First-principles data

According to DFT (PBEsol), Sc4Y2AsS5 (space group P1, #1) has a formation energy per atom of -1.95 eV atom⁻¹.
According to DFT (PBEsol), a (11-20)-oriented surface of Li2UN2 (lithium uranium nitride) (space group P-3m1, #164) (d_slab = 5.2 Å) has an E_surf of 1.40 J/m².
According to SG4, In4CdSb4S(11-20) (space group R3m, #160) (d_slab = 4.5 Å) (remark: doubtful: it includes the strain energy of another functional's geometry) has an E_surf of 0.31 J/m².
According to DFT (PBEsol), Ba2UCoO6 (barium uranium cobalt oxide) (space group Fm-3m, #225) has a formation energy per atom of -2.67 eV atom⁻¹.
According to HISS+SOC, a (100)-oriented surface of AgBiF4 (silver bismuth fluoride) (space group I41md, #109) (d_slab = 11.5 Å) has a calculated Eg^dir of 4.006 eV.
At the PET-OMAD-S (machine-learned potential) level, RbBS2(10-10) (space group R-3c, #167) (d_slab = 7.6 Å) shows an E_surf of 0.29 J/m².
According to MACE-MPA-0 (machine-learned potential), the Zr-Pt-Pd compound Zr6PtPd (space group I4/mmm, #139) has a minimum optical phonon frequency ω_min at the Γ point (imaginary modes negative) of 46.60 cm⁻¹.
According to DFT-LDA, the (010) surface of Hf3Ti2In (space group Cmmm) (19.8 Å film) has a near-Fermi-level density of states (DOS, window half-width ≈ 0.2 eV) of 1.508 states/eV per atom.
At the r2SCAN meta-GGA level, a (10-10)-oriented surface of Ti-Pd-In compound TiPdIn (space group P63/mmc, #194) (d_slab = 12.0 Å) shows an E_surf of 1.72 J/m².
According to HISS+SOC, the (100) surface of Cs2TlSb (space group Imm2) (13.8 Å film) has a calculated electronic band gap of 0.73 eV.
According to PET-OMAD-S (machine-learned potential), a (11-20)-oriented surface of Y2PtTe (yttrium platinum telluride) (space group R3m, #160) (d_slab = 10.3 Å) has an E_surf of 1.01 J/m².
According to HSE06 hybrid DFT, the point defect Se_O (4-fold site) in M'-TaYO4 (6.25% Se doping) has an a of 5.221 angstrom, a unit-cell parameter b of 6.091 angstrom, a c of 5.323 angstrom, a mean dopant–nearest-neighbour distance of 2.481 angstrom and a per-atom volume change ΔV/V0 of 13.48 %.
According to DFT (PBEsol), the (001) surface of FeCu8 (space group I4/mmm) (3.5 Å film) (remark: not the ground state) has an E_surf of 1.90 J/m².
At the r2SCAN meta-GGA level, a (101)-oriented surface of Ta4CoP (tantalum cobalt phosphide) (space group P4/mcc, #124) (d_slab = 7.7 Å) shows an E_surf of 2.69 J/m².
According to r2SCAN meta-GGA, the Mg-Ir-Pd-In compound Mg4IrPdIn2 (space group P-6m2, #187) has a near-Fermi-level density of states (DOS, window half-width ≈ 0.4 eV) of 0.425 states/eV per atom.
At the r2SCAN meta-GGA level, the neutral point defect Va_S (next to 1 Nb and 2 V) in a sheet of VMoNbS6 (vanadium molybdenum niobium sulfide) (27-site supercell) (remark: doubtful: the moment doesn't fit the electron count, so bands are partly filled on this k-mesh) shows a calculated energy gap between occupied and unoccupied states of 0.000 eV.
At the HSE06 hybrid DFT level, a neutral N vacancy (site 3 of 3) in W7MoN8 (space group P2) (32-atom cell) shows a near-Fermi-level density of states (DOS, window half-width ≈ 0.4 eV) of 0.384 states/eV per atom.
According to BEEF-vdW, the V-Mn-Ga compound VMn2Ga (space group Fm-3m, #225) (remark: doubtful) has a near-Fermi-level density of states (DOS, window half-width ≈ 0.4 eV) of 0.846 states/eV per atom, a spin polarisation of the electronic states near the Fermi level of -4.05 % and a highest spin moment of any atom of 2.845 μ_B. In experiments on VMn2Ga (Fm-3m), the ordered moment is -1.28 μB (for Mn, 295 K, neutron diffraction at room temperature).
At the HISS+SOC level, a (010)-oriented surface of LaYSc2O6 (lanthanum yttrium scandium oxide) (space group Pmn21, #31) (d_slab = 11.5 Å) shows an IP of 7.02 eV.
According to PBEsol0, the neutral point defect Vac_P (site 3 of 6) in Al7P6As (space group R3m, #160) (56-site supercell) has a calculated energy gap between occupied and unoccupied states of 0.000 eV.
According to HSE06+D3, a sheet of LiH2N (space group C2/c, #15) (3L) has a mean spacing of neighbouring layers of 5.150 angstrom.
According to r2SCAN meta-GGA, HgCuAgGeSe4 (space group I-4, #82) has an a of 5.918 angstrom and a c of 11.34 angstrom.
According to HSEsol, the V-Ru-Co-Ga compound VRuCoGa (space group P4mm, #99) has a near-Fermi-level density of states (DOS, window half-width ≈ 0.2 eV) of 0.333 states/eV per atom, a spin polarisation of the electronic states near the Fermi level of 80.64 % and a highest spin moment of any atom of 1.464 μ_B.
According to r2SCAN meta-GGA, a (100)-oriented surface of CaCu2As2 (calcium copper arsenide) (space group P4/nmm, #129) (d_slab = 8.2 Å) has an average distance from each atom to its closest neighbor of 2.537 angstrom, a distance between the top and bottom atomic planes of the slab of 6.924 angstrom and a separation of the closest pair of atoms of 2.386 angstrom.
At the r2SCAN meta-GGA level, a neutral Na vacancy in Cs2NaMnH6 (space group P-3m1) (60-atom cell, from the pure elements) shows an E_form of 0.98 eV.
According to r2SCAN meta-GGA, Rh substituting for In in orthorhombic LaInO3 (space group Pnma) (1 in 8) has a substitution energy of 2.23 eV.
According to EAM (force field), the Co-Ag-Cu compound Co2Ag2Cu (space group R3m, #160) has a second-order elastic constant C44 of 38.73 GPa, a Voigt-Reuss-Hill Poisson ratio ν_VRH of 0.359, a vL (polycrystal) of 4.609 km s⁻¹, a polycrystalline shear wave velocity of 2.160 km s⁻¹ and a θD^el of 300.8 K.
At the PET-OMat-S (machine-learned potential) level, the Ag-Al compound Ag7Al (space group I4/mmm, #139) shows a minimum optical phonon frequency ω_min at the Γ point (imaginary modes negative) of 69.94 cm⁻¹.
According to r2SCAN meta-GGA, the Cr-W-Pt compound Cr2WPt (space group Ama2, #40) has a magnetic moment of 0.54 μ_B/atom.
According to HSE06 hybrid DFT, the point defect Ir_Ge in GeAs2Te4 (space group R-3m, #166) (1 out of 4) (remark: doubtful: it includes the strain energy of another functional's geometry) has a substitution energy of -0.07 eV.
According to r2SCAN meta-GGA, CaHOAt(010) (space group C2/m, #12) (d_slab = 8.3 Å) has an E_surf of 0.33 J/m².
According to DFT (PBEsol), RuNiLaBaO6(100) (space group I-4, #82) (d_slab = 5.5 Å) has an IP of 4.07 eV.